Computed values

According to PBE0, NaC [Immm] has a calculated band gap of 5.5 eV.
According to PET-OMAD-S (machine-learned potential), Cs2ZnCl2Br2 [I4/mmm] has a bulk modulus of 17 GPa.
According to HSE12, monoclinic HfO2 ([001] axis strained by +3%, remaining dimensions unchanged) has a calculated direct band gap of 6.276 eV. Measurements on unstrained HfO2 (monoclinic, P21/c) find a smallest direct gap of 5.61 eV (powder, 300 K, diffuse reflectance).
According to DFT-PBEsol, NiPtIrTa [I-4m2] has an atomic volume of 14 Å^3/atom.
According to DFT-PBEsol, NiPdAg3 [P2/m] (external pressure of 8 GPa) (remark: without LO-TO splitting) has an ω_max(Γ) of 265 1/cm.
At the DFT-PBEsol level, HfZrO4 [Cmmm] (remark: without LO-TO splitting) shows an ω_max(Γ) of 784 1/cm.
According to r2SCAN+D3(BJ), Au5Nb [Cmmm] (uniaxial strain ε = -0.8% along [001]) has a near-Fermi-level density of states (DOS, window half-width ≈ 0.2 eV) of 0.777 states/eV per atom, a strain energy of 0.095 meV atom⁻¹ and a uniaxial normal stress (compression negative) of -0.371 GPa.
At the MACE-MPA-0 (machine-learned potential) level, PbRb2I4 [C2/m] shows an atomic volume of 48 Å^3/atom.
At the r2SCAN+D3(BJ) level, SrCO3 [Imm2] (remark: doubtful) shows an orientationally averaged effective hole mass (harmonic average) of 3.826 m_0.
At the r2SCAN+rVV10 level, PbAl4 [I4/m] (remark: doubtful: it includes the strain energy of another functional's geometry) shows a formation energy from the elements of 0.3 eV/atom.
According to HSE12s, YLa3O [Pm-3m] (external pressure of 0.5 GPa) has an atomic volume of 28 Å^3/atom.
According to optB86b-vdW, Sc2Sb [P4/nmm] has a near-Fermi-level density of states (DOS, window half-width ≈ 0.2 eV) of 0.903 states/eV per atom.
At the DFT-PBEsol level, TlLaOSe2 [Aem2] shows an electron effective mass of 1.08 m_0.
At the DFT-PBEsol level, AlMn2LaMg [I-4m2] shows an atomic volume of 19 Å^3/atom.
According to DFT-r2SCAN, Cu3AuLi2 [P4/mmm] (fixed Pd2AuCu3 cell) has an average nearest-neighbor distance of 2.583 angstrom and an average Li-site bond length (14 nearest neighbors) of 2.762 angstrom.
According to DFT-r2SCAN, CdAg2SiSe3Te [Cm] (biaxially strained by -1.5% in the (100) plane) (remark: without LO-TO splitting) has an ω_max(Γ) of 409 1/cm.